Within SevenNet-l3i5 (machine-learned potential), HfSi$_{3}$N$_{4}$ [#123] (remark: doubtful: it relaxed to a cell whose proportions differ from the given one's by over 8%) is found to have an average volume per atom of 11.0 A^3/atom. silver selenide (Ag$_{2}$Se) [#225] (+1.2% biaxial strain in the (001) plane) was studied in PET-OMAD-S (machine-learned potential), where its average volume per atom equals 20.7 A^3/atom. When unstrained Ag2Se (P212121) is measured, the volume is 19.80 Å³/atom (diffraction). Within DFT-PBEsol, CrHfC [#62] is found to have a formation energy of -0.33 eV per atom. A sheet of SnSe2 was studied in DFT-r2SCAN, where its reciprocal of the direction-averaged inverse hole effective mass equals 0.377 m_e. Within PET-MAD-S 1.6+D3(BJ) (machine-learned potential), SrKCO$_{3}$F [#187] (+0.75% uniaxial strain along [0001]) is found to have an average volume per atom of 15.9 A^3/atom. Experimentally, unstrained SrKCO3F (P-6m2) has a volume of 16.07 Å³/atom (293 K, diffraction). PbGa$_{2}$SrO$_{6}$ [#148] (at 3 GPa) was studied in PET-OMat-S (machine-learned potential), where its average volume per atom equals 14.6 A^3/atom. Within MACE-MPA-0 (machine-learned potential), GaSe [P63/mmc] (remark: doubtful: it includes the strain energy of another functional's geometry) is found to have a formation energy of -0.34 eV per atom. In experiments on GaSe (phase not stated), the formation enthalpy is -146.4 kJ/mol (298 K). Within SevenNet-l3i5+D3(BJ) (machine-learned potential), TiZr$_{6}$GeO$_{16}$ [#5] (remark: without LO-TO splitting) is found to have a maximum zone-center phonon frequency (no LO-TO splitting) of 752 1/cm. Within DFT-PBE, NiCo$_{2}$Nb [#25] is found to have a formation energy of -0.06 eV per atom. Within PET-OMAD-S (machine-learned potential), Ru$_{2}$MoNb [#123] (+0.75% biaxial strain in the (100) plane) is found to have a strain energy of 1.951 meV/atom and a half-trace of the in-plane stress tensor (compression negative) of 2.743 GPa. SnNbPb$_{2}$O$_{6}$ [#123] was studied in DFT-PBE, where its average volume per atom equals 14.3 A^3/atom. Nb$_{2}$LiKO$_{6}$ [#160] (-0.8% biaxial strain in the (0001) plane) was studied in PET-OMat-S (machine-learned potential), where its strain energy equals 0.819 meV/atom and its half-trace of the in-plane stress tensor (compression negative) equals -0.964 GPa. Within BLYP, zirconia (ZrO$_{2}$) [#137] is found to have a m$_{e}$* of 0.84 m_e. NiLiP$_{2}$O$_{7}$ [#5] (+0.8% biaxial strain in the (100) plane) was studied in DFT-r2SCAN, where its highest spin magnetic moment among all atomic sites equals 1.004 Bohr magnetons, its strain energy equals 0.902 meV/atom, its half-trace of the in-plane stress tensor (compression negative) equals 1.759 GPa, its density of electronic states g(E) within roughly 0.4 eV on either side of the Fermi level equals 0.298 states/eV per atom and its spin polarization near the Fermi level equals 17.23 %. RuTaBa$_{2}$O$_{6}$ [#123] was studied in DFT-PBEsol, where its magnetization M equals 0.09 μB per atom. Within BLYP, a 2D sheet of Fe$_{2}$STe (+4.8% uniaxial strain in its plane, at right angles to a shortest lattice vector) (remark: doubtful) is found to have a work function of 4.14 eV. Within r2SCAN+D3(BJ), mercurous chloride (HgCl) [#139] is found to have an average volume per atom of 27.2 A^3/atom. In experiments on HgCl (I4/mmm), the volume is 27.35 Å³/atom (diffraction). Within DFT-PBEsol, AuCu3-type Pb$_{3}$La (-1% biaxial strain in the (001) plane) is found to have an average volume per atom of 28.8 A^3/atom. Experiment gives unstrained Pb3La (Pm-3m) a volume of 29.52 Å³/atom (diffraction). Cu$_{2}$Cl$_{3}$ [#167] was studied in revPBE, where its magnetization M equals 0.04 μB per atom. Within SevenNet-l3i5 (machine-learned potential), GaMn$_{2}$B$_{2}$ [#65] is found to have a compression modulus of 260 GPa. Ni$_{4}$GeSi [#31] (+2% uniaxial strain along [010], other dimensions held) was studied in DFT-PBEsol, where its ⟨d$_{NN}$⟩ equals 2.332 Å, its minimum first-shell distance around Ge equals 2.326 Å and its longest Ge–neighbour distance in the first coordination sphere equals 2.769 Å. CdSnTeSe [#5] was studied in WC, where its calculated band-gap energy equals 0.00 eV. Within PET-OMat-S (machine-learned potential), Cd$_{2}$SeTe [#160] (+3% biaxial strain in the (0001) plane) is found to have a softest optical mode frequency at q = 0 (negative if unstable) of 32.37 1/cm. A 2D sheet of BiSb$_{5}$Se$_{9}$ (+2.4% uniaxial strain in its plane, at right angles to a shortest lattice vector) was studied in WC, where its m$_{e}$* equals 0.11 m_e. NbAlC$_{2}$ [#187] was studied in DFT-PBEsol, where its formation energy equals 0.04 eV per atom. Within DFT-r2SCAN, antifluorite potassium telluride is found to have an average volume per atom of 45.7 A^3/atom. Measurements on it find a volume of 45.15 Å³/atom (diffraction). Na2CrGeO5 [P21212] was studied in PBE+U, where its highest spin magnetic moment among all atomic sites equals 2.110 Bohr magnetons. Sr3CaSe4 [Cmmm] (-2.4% biaxial strain in the (001) plane) was studied in DFT-PBE (remark: without LO-TO splitting), where its maximum zone-center phonon frequency (no LO-TO splitting) equals 196 1/cm. In4TeSeS2 [Pm, No. 6] was studied in DFT-PBEsol, where its reciprocal of the direction-averaged inverse hole effective mass equals 0.359 m_e. Within DFT-PBE, NaMgBO3 [C2/c] (-1% uniaxial strain along [100]) (remark: without LO-TO splitting) is found to have a maximum zone-center phonon frequency (no LO-TO splitting) of 1228 1/cm. cinnabar-type mercury telluride was studied in WC, where its average volume per atom equals 29.9 A^3/atom. When HgTe (F-43m) is measured, the volume is 33.50 Å³/atom (diffraction). MoSeTe [P3m1] was studied in r2SCANh, where its calculated band-gap energy equals 0.90 eV.